{"compound": "TiRh3", "space_group": "Pm-3m", "system": "(111) surface, 8.8 Å film", "method": "HSEsol", "calculated VBM–CBM gap [eV]": 0.00, "experiment": "bulk TiRh3 (Pm-3m): band gap 0 eV (a metal, no gap)"}
{"compound": "tetragonal Y6In3O2(101) slab", "space_group": "#139", "system": "slab thickness = 4.6 Å", "method": "MS1", "calculated VBM–CBM gap [eV]": 0.00}
{"compound": "SnTaO3", "space_group": "C2", "method": "r²SCAN+D3(BJ)-ATM", "remark": "doubtful: the gap is so narrow that the bands may be crossed or inverted", "calculated VBM–CBM gap [eV]": 0.07}
{"compound": "Pt2Al", "system": "(100) film, about 11 Å thick, with Au for the outermost Pt", "method": "DFT-r2SCAN", "calculated VBM–CBM gap [eV]": 0.00}
{"compound": "monoclinic Ti2GeO6", "space_group": "#15", "method": "SG4", "calculated VBM–CBM gap [eV]": 3.81}
{"compound": "CoPd", "system": "(10-10) thin film, approximately 9 Å thick, {211} in cubic notation, with copper replacing the outermost palladium", "method": "DFT-HSE06", "calculated VBM–CBM gap [eV]": 0.00}
{"compound": "tetragonal TaNbIn(100) slab", "space_group": "#107", "system": "slab thickness = 6.9 Å", "method": "DFT-r2SCAN", "calculated VBM–CBM gap [eV]": 0.00}
{"compound": "rhombohedral MgBe2Zn2S5(11-20) slab", "space_group": "#160", "system": "slab thickness = 3.7 Å", "method": "N12-SX", "calculated VBM–CBM gap [eV]": 4.50}
{"compound": "Y2Si2O7", "space_group": "P43212", "method": "DFT-HSE06", "calculated VBM–CBM gap [eV]": 6.97}
{"compound": "tetragonal VCo3Ga2(110) slab", "space_group": "#123", "system": "slab thickness = 11.4 Å", "method": "DFT-HSE06", "calculated VBM–CBM gap [eV]": 0.00}
{"compound": "La3In2Ge", "space_group": "P-3m1", "system": "(10-10) surface, 4.7 Å film", "method": "DFT-r2SCAN", "calculated VBM–CBM gap [eV]": 0.00}
{"compound": "tetragonal Nb6PtGa(100) slab", "space_group": "#139", "system": "slab thickness = 7.1 Å", "method": "DFT-r2SCAN", "calculated VBM–CBM gap [eV]": 0.00}
{"compound": "orthorhombic TaMn2Cr3", "space_group": "#38", "method": "HSE12s", "calculated VBM–CBM gap [eV]": 0.00}
{"compound": "LaHBr2", "space_group": "P63/mmc", "system": "sheet, 1 layer", "method": "r²SCAN+D3(BJ)", "calculated VBM–CBM gap [eV]": 4.39}
{"compound": "monoclinic Hf2PtNiGe2", "space_group": "#8", "method": "TASK", "calculated VBM–CBM gap [eV]": 0.98}
{"compound": "hexagonal LaZnAsN(11-20) slab", "space_group": "#186", "system": "slab thickness = 8.0 Å", "method": "GAM", "calculated VBM–CBM gap [eV]": 0.00}
{"compound": "rhombohedral La4InGa2(10-11) slab", "space_group": "#166", "system": "slab thickness = 4.5 Å", "method": "DFT (LDA)", "calculated VBM–CBM gap [eV]": 0.00}
{"compound": "monoclinic In5N2P3(010) slab", "space_group": "#8", "system": "slab thickness = 7.8 Å", "method": "HISS", "calculated VBM–CBM gap [eV]": 1.94}
{"compound": "Fe4Pt2Pd2Ni", "system": "(100) film, about 11 Å thick (on the ordered crystal's own axes), with Ag for the outermost Pd", "method": "DFT-HSE06", "calculated VBM–CBM gap [eV]": 0.00}
{"compound": "rhombohedral Sn2Si4CGe5", "space_group": "#146", "method": "DFT-HSE06", "calculated VBM–CBM gap [eV]": 0.00}
{"compound": "tetragonal ordered Hf0.5Zr0.5Ag", "space_group": "#99", "method": "DFT-r2SCAN", "calculated VBM–CBM gap [eV]": 0.00}
{"compound": "La3Ag2Zn", "space_group": "P4/mmm", "system": "(101) surface, 10.6 Å film", "method": "DFT-PBEsol", "calculated VBM–CBM gap [eV]": 0.00}
{"compound": "tetragonal Ta4NbGe3(010) slab", "space_group": "#140", "system": "slab thickness = 10.1 Å", "method": "DFT-HSE06", "calculated VBM–CBM gap [eV]": 0.00}
{"compound": "tetragonal Ba2InO3F", "space_group": "#129", "method": "sX-LDA", "calculated VBM–CBM gap [eV]": 3.29, "experiment": "band gap 4.28 eV (powder, diffuse reflectance)"}